First-principles data

Ba3Al2Si2 in Immm by r²SCAN+rVV10 => surface energy of the lowest termination of the easiest face 0.42 J/m², work function of the lowest termination of the easiest face 1.80 eV
L12 ScPt3 in Pm-3m, #221, (221) facet by r²SCAN+rVV10 => work function 4.60 eV
Sm3GaO6 in Cmc2_1, #36 by r2SCAN => volume 14.3 Å³/atom [experiment: volume 14.28 Å³/atom (diffraction)]
PrCoAl4 in Pmma, #51 by r2SCAN => bulk modulus 95 GPa